Calculated properties

We ran DFT-LDA on rock salt tin selenide (at the lattice parameters of PbSe) and found that its G<sub>VRH</sub> is 29.46 GPa, its E<sub>VRH</sub> is 72.65 GPa, its second-order elastic constant C<sub>11</sub> is 116.9 GPa, its second-order elastic constant C<sub>12</sub> is 9.51 GPa, its second-order elastic constant C<sub>44</sub> is 19.25 GPa and its VRH Poisson's ratio is 0.233. Measurements on unstrained SnSe (α, Pnma) find a shear modulus of 16 GPa, a Young's modulus of 39 GPa and a Poisson's ratio of 0.22.
When Cr3 Se4 in C2/m (ferromagnetically ordered) is calculated with hybrid DFT (HSE06), the largest atomic spin magnetic moment is 3.572 Bohr magnetons. When Cr3 Se4 (C2/m) is measured, the ordered moment is 3 μB (for Cr, 4.2 K, Cr II site).
When monoclinic potassium hexabromostannate is calculated with DFT (PBEsol) (remark: doubtful), the directional harmonic mean hole mass ⟨1/m<sub>h</sub>*⟩⁻¹ is 2.120 mₑ.
When a two-dimensional (2D) nanosheet of I1 In1 Te1 (uniaxial Δa/a<sub>0</sub> = +0.75%, with a the shortest lattice vector) is calculated with DFT (PBE), the E(ε) − E(0) is 0.201 meV per atom and the 2D uniaxial stress σ (positive in tension) is 0.160 N/m.
When aluminum nitride (AlN) is calculated with DFT (PBEsol), the frequency of the lowest Γ-point optical mode (negative values denote imaginary frequencies) is 234.4 cm⁻¹ and the average ε<sub>∞</sub> is 4.581. When it is measured, the electronic permittivity is 4.6.
We ran revTPSS on Nb1 Si6 V2 in C222 (remark: doubtful: it includes the strain energy of another functional's geometry) and found that its enthalpy of formation is -0.64 eV/atom.
When Cu6 Sb1 Sn1 in P4/mmm is calculated with SevenNet-l3i5 (machine-learned potential) (remark: without LO-TO splitting), the highest-frequency Γ mode without LO–TO splitting is 184 cm⁻¹.
We ran DFT (PBEsol) on ordered Mg<sub>0.375</sub>Zn<sub>0.625</sub>O in Cm (-1.5% uniaxial deformation along [100], cell otherwise fixed) and found that its directional harmonic mean hole mass ⟨1/m<sub>h</sub>*⟩⁻¹ is 0.699 mₑ, its E(ε) − E(0) is 1.735 meV per atom and its uniaxial normal stress (compression negative) is -2.783 GPa.
We ran DFT (PBEsol) on Nb1 Si2 Ti1 in Immm (remark: without LO-TO splitting) and found that its highest-frequency Γ mode without LO–TO splitting is 390 cm⁻¹.
We ran LAK on HfMoO4 in Cmmm and found that its net magnetic moment μ is 0.33 μB per atom.
We ran hybrid DFT (HSE06) on tetragonal rutile tin dioxide and found that its computed direct band gap is 2.944 eV. Experiment gives it a band gap of 3.6 eV (300 K, optical).
We ran DFT (r2SCAN) on siderite (FeCO3) in R-3c (-3% uniaxial strain along [1-100]) and found that its unit-cell parameter a is 4.615 Å, its c lattice constant is 15.15 Å, its theoretical density is 4.045 g/cm³, its mean nearest-neighbour distance is 1.452 Å, its smallest first-neighbour distance of oxygen is 1.289 Å and its longest center-to-vertex distance in the O coordination polyhedron is 1.291 Å. When unstrained FeCO3 (siderite, R-3c) is measured, the density is 3.96 g/cm³ (pure FeCO3). When unstrained FeCO3 (siderite, calcite type, R-3c) is measured, a = 4.689, c = 15.373 Å.